r²SCAN predicts that CaMgPO4F in No. 15 has a total (electronic + ionic) dielectric constant of 13.3.

r²SCAN gives PtGe2 in Pnnm (+2.4% uniaxial strain along [001]) a DOS within ~0.2 eV of EF of 0.398 states/eV per atom, a total energy per atom referenced to zero strain of 1.920 meV/atom and an applied uniaxial stress (σ > 0 for tension) of 1.083 GPa.

HISS gives 2H delafossite AuAlO2 a mean atomic volume of 11.0 Å³/atom.

r²SCAN-L predicts that AgInSe2 in R-3m has a calculated band gap of 0.00 eV. Experimentally, AgInSe2 (I-42d) has a band gap of 1.18 eV.

GGA-PBEsol gives Ba2LaNbO6 in No. 12 (+1% [100] uniaxial strain) a lowest optical-branch frequency at the BZ center (negative for an imaginary mode) of 59.59 cm^-1.

r²SCAN predicts that HfCrPt4 in No. 47 (remark: not the ground state; doubtful) has a polycrystalline shear modulus in the Voigt-Reuss-Hill approximation of 57.56 GPa, a modulus of elasticity (Hill average) of 157.6 GPa, a ν (Hill average) of 0.369, a longitudinal wave speed cL in a polycrystal of 3.965 km s⁻¹, a speed of sound (shear waves, polycrystal) of 1.806 km s⁻¹ and an elastic Debye temperature θD of 241.2 K.

HSE06+D3 predicts that IBr3 in P-1 (at 2 GPa) has a longest Br bond length in the first coordination shell of 3.339 Å and a volumetric change of -17.99 %.

HSE predicts that HfNb3Zn4 in I4/mmm has an E_f of -0.11 eV atom⁻¹.

evGW0@r²SCAN gives CuNbO3 in No. 12 a calculated min. direct gap of 2.692 eV. When it is measured, the smallest direct gap is 2.09 eV (powder, diffuse reflectance).

DFT-LDA gives SnPb3 in No. 160 a DOS within ~0.4 eV of EF of 0.236 states/eV per atom.

DFT-LDA gives W2TiMoS8 in No. 25 (remark: doubtful: it includes the strain energy of another functional's geometry) an E_f of -1.07 eV atom⁻¹.

GGA-PBEsol predicts that BaGa2SiIn in No. 42 has a lattice parameter a of 6.662 Å, a unit-cell edge length b of 6.681 Å, a unit-cell parameter c of 10.42 Å, a ρ_calc of 6.013 g/cm^3, a mean nearest-neighbour distance of 2.781 Å and an average distance d_avg from Ga to the 4 nearest atoms of 2.685 Å.